Calculated properties

At the HSEsol level, Cu<sub>16</sub>Zn<sub>8</sub>InSn<sub>7</sub>Te<sub>7</sub>Se<sub>24</sub>Cl (Cm) shows a calculated band gap of 0.7 eV.

At the r2SCAN meta-GGA level, NiCu<sub>2</sub>Sn<sub>3</sub> (R-3c) shows a calculated band gap of 0.0 eV.

According to HSE06 hybrid DFT, Cs<sub>3</sub>TiF<sub>7</sub> (P4/mbm) has a calculated band gap of 5.1 eV.

According to r2SCAN+rVV10, Sc2Se2S (Fddd) has a calculated band gap of 0.9 eV.

According to r2SCANh, NaScSe2 (R-3m) has a calculated band gap of 2.2 eV.

At the PBE0 level, Li<sub>5</sub>AlH<sub>2</sub>F<sub>6</sub> (P4<sub>3</sub>32) shows a calculated band gap of 7.4 eV.

At the HSE06 hybrid DFT level, γ-GaSe (R3m) shows a calculated band gap of 1.8 eV. In experiments on it, the band gap is 2.0 eV.

According to HSE06 hybrid DFT, ThFe<sub>2</sub>Co<sub>2</sub>Si<sub>2</sub>P<sub>10</sub> (C2/m) has a calculated band gap of 0.5 eV.

At the r2SCAN meta-GGA level, ordered In<sub>1.5</sub>Al<sub>0.5</sub>O<sub>3</sub> (R-3) shows a calculated band gap of 2.4 eV.

According to evGW0, Zn<sub>2</sub>PBr (I-42d) has a calculated band gap of 3.2 eV.

According to r2SCAN meta-GGA, CrAl<sub>3</sub>C<sub>3</sub> (P6<sub>3</sub>/mmc) has a calculated band gap of 1.1 eV.

At the HSE06 hybrid DFT level, AgIn15Sn16O56 (R-3m) shows a calculated band gap of 0.8 eV.

At the r2SCAN+rVV10 level, CsK<sub>3</sub>AcBi<sub>3</sub>S<sub>8</sub> (R-3m) shows a calculated band gap of 2.1 eV.

At the HSE06 hybrid DFT level, HgInPSe (R3m) shows a calculated band gap of 0.6 eV.

At the DD-RSH-CAM with spin-orbit coupling level, Ba<sub>3</sub>Lu<sub>2</sub>O<sub>5</sub>Cl<sub>2</sub> (I4/mmm) shows a calculated band gap of 6.6 eV.

At the HSE06 hybrid DFT level, BaMg3Ga2Ge2O10Cl2 (C2) shows a calculated band gap of 5.6 eV.

According to HSE06 hybrid DFT, Ca2Ru2O7 (Fd-3m) has a calculated band gap of 0.8 eV.

At the HSE06 hybrid DFT level, KCuCO3 (Cmce) shows a calculated band gap of 3.8 eV.

According to r2SCAN meta-GGA, W<sub>8</sub>Fe<sub>2</sub>Al (I4/mmm) has a calculated band gap of 0.0 eV.

At the HSE06 hybrid DFT level, Fr<sub>5</sub>SbTe<sub>4</sub> (P1) shows a calculated band gap of 1.7 eV.

According to r2SCAN+rVV10, LiHgZn<sub>7</sub>GaSe<sub>2</sub>S<sub>8</sub> (P2<sub>1</sub>) has a calculated band gap of 1.5 eV.

According to HSE06 hybrid DFT, CaHfGeO<sub>5</sub> (C2/c) has a calculated band gap of 5.6 eV.

According to HSE06 hybrid DFT, LiRuO3 (C2/m) has a calculated band gap of 2.4 eV.

According to r2SCAN+U, Cd2Fe3RhO8 (R-3m) has a calculated band gap of 1.6 eV.